AgFeMo2O8 [P2/c]
functional: r2SCAN+U
mean atomic volume: 12 Å^3/atom

KH [Fm-3m]
functional: r2SCAN
mean atomic volume: 23 Å^3/atom
lab value: volume = 23.15 Å³/atom (diffraction)

Ag3Au5 [Cmmm]
functional: r2SCAN
mean atomic volume: 17 Å^3/atom

UGa$_2$ [P6/mmm, No. 191]
functional: r2SCAN
mean atomic volume: 21 Å^3/atom
lab value: volume = 20.52 Å³/atom (diffraction)